Calculated properties

Task: estimate the DFT-PBE result for bismuth-site tin (site 1 of 2) in Rh3Bi2S2 (space group C2/m) (25% Sn substitution).
Answer: N(E) within ~0.4 eV of E_F 0.516 states/eV per atom

Q: What does DFT-PBEsol give for a neutral indium monovacancy in Rb3InS3 (space group C2/m) (28-atom host supercell)?
A: The mean outward displacement of first-shell atoms from the defect site is -0.128 Å and the maximum displacement of a host atom from its unrelaxed position is 1.144 Å.

Q: What does SCC-DFTB (tight binding) give for the (0001) surface of hcp Ag (space group P63/mmc) (4.7 Å film)?
A: The surface energy σ is 1.02 J/m^2.
As measured, Ag (Fm-3m) has a mean surface energy of 1.14 J/m².

Task: estimate the PBE+D3(BJ) result for MoSSe (space group Cm).
Answer: computed VBM–CBM gap 0.73 eV
Experimentally, MoSSe (P3m1) has an optical gap of 1.78 eV (film, 1 layer, 0 K, photoluminescence of the neutral exciton).

Q: What does PET-OMat-S (machine-learned potential) give for a neutral bismuth-on-yttrium antisite defect in half-Heusler YNiBi (space group F-43m) (vs. pure elements, 24 atoms/cell)?
A: The defect formation energy is 2.87 eV.

Q: What does HSEsol give for the chalcopyrite-type zinc tin antimonide(110) surface (film thickness 4.4 Å)?
A: The E_vac − E_CBM is 4.24 eV.

Task: estimate the DFT (LDA) result for the L12 MnNi3(111) surface (film thickness 6.1 Å) (remark: doubtful: it includes the strain energy of another functional's geometry).
Answer: surface energy σ 3.06 J/m^2

Q: What does DFT-PBEsol give for the NbMo(010) surface (space group Cmmm) (film thickness 11.4 Å)?
A: The N(E) within ~0.2 eV of E_F is 0.833 states/eV per atom.

Task: estimate the DFT-PBEsol result for the In3PAs2(010) surface (space group Imm2) (film thickness 12.8 Å).
Answer: E_vac − E_CBM 4.20 eV

Q: What does DFT-PBE give for the Y3Ag2(100) surface (space group P4/mbm) (film thickness 8.3 Å)?
A: The surface energy σ is 1.02 J/m^2.

Task: estimate the DFT-PBE result for Ta3Nb3P4N2 (space group C2).
Answer: enthalpy of formation -0.79 eV per atom

Task: estimate the DFT-PBEsol result for the (11-20) surface of α-GeTe (space group R3m) (22.9 Å film).
Answer: average nearest-neighbor distance ⟨d_NN⟩ 2.773 Å, extent of the slab's atomic coordinates along the surface normal 20.86 Å and shortest interatomic distance d_min 2.739 Å